Calculated properties

orthorhombic S2 Se2 Sn1 Ti1 (Imm2, no. 44) by optB88-vdW (remark: doubtful: it includes the strain energy of another functional's geometry) -> ΔH_f -0.82 eV per atom
wurtzite GaP (P63mc, no. 186) by mBJ -> calculated max. energy gap near E_F 2.294 eV, calculated energy gap between occupied and unoccupied states 2.294 eV; vs expt.: GaP (P63mc): band gap 2.19 eV (nanostructure, film, 10 K, photoluminescence excitation)
rhombohedral C1 Y5 (R-3m, no. 166), P replacing C, 1/4 substitution by DFT-r2SCAN -> substitutional energy -1.64 eV
tetragonal Ca1 S5 Sr4 (I4/mmm, no. 139), neutral H interstitial, periodic cell with 30 atoms by optPBE-vdW -> total spin moment m_s of the cell 1 μ_B
monoclinic Gd1 O4 Ta1 (P2/c, no. 13), (010) facet, slab thickness = 5.5 Å by DFT-HSE06 (remark: doubtful: the k-points may have missed a band edge, or a crossing of bands) -> electron affinity 2.42 eV
trigonal Cd1 Mg1 Se3 Zn1 (P3m1, no. 156), (11-20) facet, slab thickness = 6.2 Å by PET-OMAD-S (machine-learned potential) -> surface formation energy 0.41 J/m2
tetragonal Ca1 In12 La3 (P4/mmm, no. 123) by SOGGA11 -> DOS within ~0.4 eV of E_F 0.475 states/eV per atom
tetragonal F6 Li2 Pt1 (P42/mnm, no. 136) by PET-MAD-S 1.6 (machine-learned potential) -> mean atomic volume 10.9 Å^3/atom; vs expt.: volume 10.93 Å³/atom (150 K, diffraction)
orthorhombic Ge1 Si1 (Amm2, no. 38), Sb replacing Si (next to 3 Ge and 1 Si), 6.25% Sb-doped, under +1.5% (10-10) epitaxial strain by WC -> calculated max. energy gap near E_F 0.210 eV, calculated energy gap between occupied and unoccupied states 0.000 eV; vs expt.: Si0.5Ge0.5 (alloy, amorphous): optical gap 1.43 eV (film, hydrogenated a-Si,Ge:H, about 50 at.% Ge, magnetron sputtered, Tauc plot)
Ra2TeF2 (I4/mmm), (100) surface, 8.9 Å film by DFT-r2SCAN -> valence band maximum below the vacuum level 2.30 eV
monoclinic Al1 As2 Ga4 Sb3 (Cm, no. 8), neutral vacancy on the Sb sublattice (next to 4 Ga), supercell size: 30 atoms, reference: pure elements by PBEsol+D3(BJ) (remark: doubtful: it includes the strain energy of another functional's geometry) -> ΔE_f 3.11 eV
tetragonal As2 Ba1 Ni1 Ti1 (I-4m2, no. 119), (100) facet, slab thickness = 12.0 Å by MS1 -> E_vac − E_F 3.66 eV
rhombohedral C1 Sb1 Ti2 (R-3m, no. 166) by HISS -> DOS within ~0.2 eV of E_F 0.639 states/eV per atom, mean carrier speed at the Fermi energy 4.867 10⁵ m/s
monoclinic Mn3 Rh2 Se8 (C2/m, no. 12) by HISS (remark: not the ground state) -> mean atomic volume 22.4 Å^3/atom
monoclinic Ga7 La1 Zn5 (C2, no. 5), neutral O interstitial, periodic cell with 26 atoms by DFT-r2SCAN -> maximum host-atom displacement 0.311 Å
trigonal C6 Hf3 Nb1 Ta2 (P3m1, no. 156), Zr replacing Hf (site 2 of 3), 1/9 substitution by r2SCAN+SOC -> DOS within ~0.4 eV of E_F 0.241 states/eV per atom
trigonal Si2 Ta1 (P3212, no. 153), Cu replacing Ta, 1/9 substitution by DFT-PBEsol -> substitutional energy 3.16 eV
monoclinic Cl1 Cu1 Se1 Te1 (P21/c, no. 14), two-dimensional (2D) nanosheet, 3L by r2SCAN+D4 -> cleavage energy 0.33 J/m2
tetragonal Ga1 Hf1 Pd1 Ru1 (I-4m2, no. 119), (100) facet, slab thickness = 4.2 Å by DFT-PBEsol -> surface formation energy 1.94 J/m2
tetragonal In1 Ir2 Ti1 (P4/mmm, no. 123), (110) facet, slab thickness = 6.3 Å by mBEEF -> calculated energy band gap 0.00 eV
monoclinic K2 O5 Ti2 (C2/m, no. 12), N replacing O (next to 1 Ti), 1/20 substitution by DFT-r2SCAN -> lattice constant a 11.39 Å, b lattice parameter 3.779 Å, c-axis lattice parameter 6.657 Å, average nearest-neighbor distance at the doped site 1.820 Å, change in average atomic volume 0.611 %
hexagonal As1 Be1 Li1 (P63mc, no. 186), (11-20) facet, slab thickness = 5.8 Å by DFT-HSE06 -> valence band maximum below the vacuum level 4.86 eV
double perovskite CaHe2ZrF6, neutral vacancy on the Zr sublattice, periodic cell with 40 atoms by DFT-PBEsol (remark: doubtful: the cell's symmetry or starting geometry may have kept it from a lower structure) -> maximum atom-resolved spin moment 0.657 μ_B
Nb8V2Mo (C2/m), (001) surface, 10.6 Å film by DFT-HSE06 (remark: doubtful: it includes the strain energy of another functional's geometry) -> surface formation energy 2.68 J/m2